DFT results

[PBE] monoclinic Ge3Sn3Si2 (Cm), at a pressure of 3 GPa: density of states at the Fermi level = 0.034 states/eV per atom
[PBE+D3(BJ)] HfZrS4 (P-3m1), +3% biaxial strain in the (0001) plane (remark: doubtful): mean electronic relative permittivity = 8.830, long-wavelength refractive index (mean over directions) = 2.972
[PBE] tetragonal hafnium dioxide (P42/nmc), (001) plane strained biaxially by -3%: strain normal to the (001) plane = 1.546 %
[PBE] tetragonal lead hafnium titanium oxide (Pb2HfTiO6) (P4mm) (remark: doubtful: it includes the strain energy of another functional's geometry): energy of formation = -2.45 eV/atom
[PBE] rhombohedral zirconium titanium nitride (Zr3Ti4N7) (R3m), uniaxial strain ∥ [0001]: -1.5%: lattice constant a = 3.132 Å, lattice constant c = 52.53 Å, density = 6.285 g/cm³, mean distance to the nearest neighbour = 2.185 Å, shortest distance from Zr to its first shell of neighbours = 2.251 Å, longest distance from Zr to its first shell of neighbours = 2.261 Å
[PBE] tetragonal YCu2PS2 (I4/mmm): density of states within about 0.2 eV of the Fermi level = 0.857 states/eV per atom
[MACE-MPA-0 (machine-learned potential)] trigonal Al3PAs2 (P3m1), uniaxial strain ∥ [11-20]: -2%: volume = 22.2 Å³/atom
[HSEsol] LaScO3 (R-3c), at 4 GPa: theoretical smallest direct gap = 5.800 eV; vs measured: LaScO3 (Pnma) at ambient pressure: band gap = 6.0 eV (onset of optical conductivity)
[LDA] trigonal Te (P3121): elastic constant C44 = 52.99 GPa, Poisson's ratio (Hill average) = 0.243, longitudinal speed of sound in a polycrystal = 3.424 km/s, transverse speed of sound in a polycrystal = 1.994 km/s, elastic Debye temperature = 209.6 K; vs measured: C44 = 31.4 GPa (trigonal, single crystal), Poisson's ratio = 0.33 (hexagonal), longitudinal speed of sound = 2610 m/s, or 2.61 km/s (hexagonal, 293 K), transverse speed of sound = 1.41 km/s (polycrystal, 98% dense, ultrasonic pulse-echo), Debye temperature = 153 K (low-temperature value)
[SCAN] tetragonal niobium dioxide (I41/amd): density of states within about 0.2 eV of the Fermi level = 0.238 states/eV per atom
[PBEsol] SiO2 (Pccn), +2% biaxial strain in the (100) plane: theoretical smallest direct gap = 5.346 eV; vs measured: unstrained SiO2 (P42/mnm): optical gap = 8.75 eV (single crystal, 290 K, optical absorption threshold)
[LDA] trigonal selenium (remark: doubtful): energy relative to the Pm-3m structure = -75.66 meV/atom
[PBEsol] ZrSi2O6 (C222), at 8 GPa: volume = 15.8 Å³/atom
[PBE] cubic intermetallic Li16Hf6Fe7 (Fm-3m): energy of formation = 0.42 eV/atom
[PBE] α-sodium disulfide, at a pressure of 0.5 GPa: change in volume = -1.772 %
[PBE] orthorhombic holmium cobalt germanide (HoCoGe) (Pnma): lattice constant a = 6.874 Å, lattice constant b = 4.230 Å, lattice constant c = 7.136 Å; vs measured: a = 6.863, b = 4.208, c = 7.259 Å (polycrystal, 295 K, powder X-ray diffraction, on the paper's own axes)